DFT results

crystal	symmetry	case	expt.	functional	remark	result
Pb2ZrTiO6	P4mm	Sb substituting for Pb (site 2 of 2), 1 in 6	-	PBEsol	-	substitution energy E$_{sub}$ 1.36 eV
GeSi$_2$O$_6$	C2	-	-	rigid-ion Morse (force field)	-	volume 13.7 Å3/atom
galena (PbS)	-	neutral lithium interstitial, 32-atom host supercell, Pb-rich regime	-	r2SCAN	-	defect formation enthalpy ΔH$_f$ -0.28 eV
RbBSe$_3$	P2$_1$/c	(001) surface, d$_{slab}$ = 5.9 Å	-	r2SCAN	-	specific surface energy 0.23 J m⁻²
Mo3ReS8	Pmm2	-	-	PBE+rVV10L	-	DOS near E$_F$ (about ±0.4 eV) 0.240 states/eV per atom
SnSi$_7$C$_8$	Pm	neutral silicon vacancy defect (site 7 of 7), vs. pure elements, 32 atoms/cell	-	WC	doubtful: it includes the strain energy of another functional's geometry	defect formation enthalpy ΔH$_f$ 7.28 eV
Mo$_3$TaW$_2$Nb$_4$	Amm2	-	-	r2SCAN	-	calculated band gap E$_g$ 0.00 eV
PtVSi	F$\bar{4}$3m	(110) surface, d$_{slab}$ = 4.1 Å	-	PBE	-	specific surface energy 1.72 J m⁻²
CsCl-type RuSi	-	(110) surface, d$_{slab}$ = 12.4 Å	-	PBEsol	-	DOS near E$_F$ (about ±0.2 eV) 0.281 states/eV per atom
hexagonal GaS	-	-	volume 21.57 Å³/atom (diffraction)	PBE+D3(BJ)	-	volume 21.8 Å3/atom
In$_2$SeS	R3m	atomically thin sheet, 2 layers thick	-	PBE+rVV10L	doubtful	ionization potential (IP) 5.71 eV
Y2O3	R-3c	(0001) surface, 7.5 Å film	Y2O3 (cubic, Ia-3): mean surface energy 1.66 J/m² (surface enthalpy)	PET-OMat-S (machine-learned potential)	-	specific surface energy 1.30 J m⁻²
ZnCa$_3$O$_4$	P$\bar{4}$3m	-	-	LDA	-	conduction-band effective mass 0.37 m0
Ga$_2$Al$_2$NAs$_3$	C2	-	-	r2SCAN	-	harmonic mean of the directional hole effective masses 0.200 m0
Al$_2$InSc$_2$N$_5$	C2/m	-	-	SevenNet-l3i5 (machine-learned potential)	-	lowest optical phonon frequency at Γ (imaginary shown as negative) -74.65 cm^-1
Sn$_4$HfS$_{10}$	C2/m	atomically thin sheet, 2 layers thick	-	optB88-vdW	doubtful: the k-mesh, or the interpolation on it, may be too coarse	harmonic mean of the directional hole effective masses 2.098 m0
EuGe2-type CaSi$_2$	-	(11$\bar{2}$0) surface, d$_{slab}$ = 9.7 Å	-	PBE	-	mean NN distance 2.631 Å; slab thickness between the outermost nuclei 8.219 Å; shortest interatomic distance d$_{min}$ 2.366 Å
YSc2AlO6	R3	-	-	r2SCAN+rVV10	-	G$_H$ 84.30 GPa; Hill-averaged Young's modulus 220.4 GPa; elastic tensor component C$_{11}$ 334.2 GPa; elastic tensor component C$_{12}$ 162.7 GPa; elastic tensor component C$_{13}$ 119.9 GPa; elastic tensor component C$_{33}$ 266.8 GPa
β-Si3N4	P63/m	(0001) surface, 5.9 Å film	-	LDA	-	ionization potential (IP) 6.32 eV
Ga$_2$SeS	P6$_3$mc	atomically thin sheet, 4 layers thick	-	PBE	doubtful	E$_{vac}$ − E$_{CBM}$ 4.73 eV
orthorhombic MgSiN$_2$	Pna2$_1$	(010) surface, d$_{slab}$ = 9.7 Å	-	PBE	-	E$_{vac}$ − E$_{CBM}$ 2.60 eV
TiSnS3Se	P3m1	neutral Ti-on-Sn antisite (next to 6 S), 36-atom cell	-	rVV10	doubtful	total spin moment per cell 0.175 μB; highest spin moment of any atom 0.076 μB
Pb$_3$SrS$_2$Se$_2$	R$\bar{3}$m	potassium incorporated on the strontium sublattice, 1 out of 4	-	PBEsol	-	substitution energy E$_{sub}$ 2.52 eV
ZrVS4	Pc	-	-	PBEsol+U	-	net spin moment 0.18 Bohr magnetons per atom